Computed values

1. Ag2CuSbS4 [I-42m]: GGA-PBEsol cell volume per atom 22 A^3/atom
2. TiFe4Zn [F-43m]: GGA-PBEsol (remark: doubtful) cell volume per atom 12 A^3/atom
3. SrZn2Au2Al2 [R-3m]: PET-OMat-S (machine-learned potential) cell volume per atom 21 A^3/atom
4. MnGaO3 [P6_3/mmc]: MACE-MPA-0 (machine-learned potential) cell volume per atom 11 A^3/atom
5. kawazulite (Bi2Te2Se): GFN1-xTB (tight binding) cell volume per atom 28 A^3/atom
6. Al5Ga2P6As [R3m], at a pressure of 3 GPa: PET-OMat-S (machine-learned potential) cell volume per atom 20 A^3/atom
7. β-germanium nitride [P6_3/m], biaxially strained by +1% in the (11-20) plane: HSE cell volume per atom 12 A^3/atom
8. LaY4 [Cmmm]: r²SCAN+D3(BJ)-ATM cell volume per atom 34 A^3/atom
9. W3Se4STe [Cm], at 1 GPa: PET-MAD-S 1.6+D3(BJ) (machine-learned potential) cell volume per atom 20 A^3/atom
10. MgGeZnSe3 [P3m1]: GGA-PBEsol cell volume per atom 20 A^3/atom
11. β-NiZn [Pm-3m]: GGA-PBEsol cell volume per atom 11 A^3/atom [measured: volume = 12.30 Å³/atom (diffraction)]
12. D022 VPt3: r²SCAN cell volume per atom 15 A^3/atom [measured: volume = 14.36 Å³/atom (diffraction)]
13. Mo3VS2Se6 [Pm], biaxially strained by +2.4% in the (001) plane: r²SCAN+D3(BJ) cell volume per atom 20 A^3/atom
14. LuSbO4 [I41/amd]: HSE cell volume per atom 14 A^3/atom
15. NaHgPS4 [I-4]: r²SCAN+rVV10 cell volume per atom 26 A^3/atom
16. CuZn2P2O8 [P-1]: MACE-MPA-0 (machine-learned potential) cell volume per atom 12 A^3/atom
17. In2CS [I-42d], +4.5% uniaxial strain along [110]: HSE cell volume per atom 21 A^3/atom
18. zirconium trisulfide [Cmcm]: SevenNet-l3i5+D3(BJ) (machine-learned potential) cell volume per atom 21 A^3/atom
19. Fe5CoPd3Pt [Pmm2]: EAM (force field) cell volume per atom 13 A^3/atom
20. Al2Cu [I4/mmm]: GGA-PBEsol cell volume per atom 14 A^3/atom [measured: Al2Cu (I4/mcm): volume = 14.96 Å³/atom (diffraction)]
21. Y2Sn3Si2 [C2/m]: DFT-LDA cell volume per atom 22 A^3/atom
22. zinc telluride [P6_3/mmc]: GGA-PBEsol cell volume per atom 23 A^3/atom [measured: ZnTe (F-43m): volume = 28.22 Å³/atom (diffraction)]
23. monoclinic Ba2BiTaO6, under uniaxial strain of -0.75% in the [001] direction: GGA-PBEsol cell volume per atom 16 A^3/atom
24. SrScPt2Ga2 [P-3m1]: r²SCAN cell volume per atom 21 A^3/atom
25. UFeGa5 [P4/mmm], under uniaxial strain of +1% in the [110] direction: SevenNet-0 (machine-learned potential) cell volume per atom 17 A^3/atom
26. TiNi3 [Pmmn], at a pressure of 10 GPa: GGA-PBEsol cell volume per atom 11 A^3/atom [measured: TiNi3 (P63/mmc) at ambient pressure: volume = 11.67 Å³/atom (diffraction)]
27. SrY4S5 [R-3m]: PET-OMat-S (machine-learned potential) cell volume per atom 22 A^3/atom
28. copper carbodiimide [R-3m]: r²SCAN cell volume per atom 10 A^3/atom [measured: CuCN2 (Cmcm): volume = 10.86 Å³/atom (diffraction)]
29. Cs4Cu2PSb [Amm2]: r²SCAN cell volume per atom 37 A^3/atom
30. La6Al2O [Fm-3m]: r²SCAN cell volume per atom 29 A^3/atom
31. dizirconium silicide [Pnma]: PET-MAD-S 1.6 (machine-learned potential) cell volume per atom 20 A^3/atom [measured: Zr2Si (I4/mcm): volume = 19.29 Å³/atom (diffraction)]
32. ZrPdHg2 [P4/mmm]: GGA-PBEsol cell volume per atom 19 A^3/atom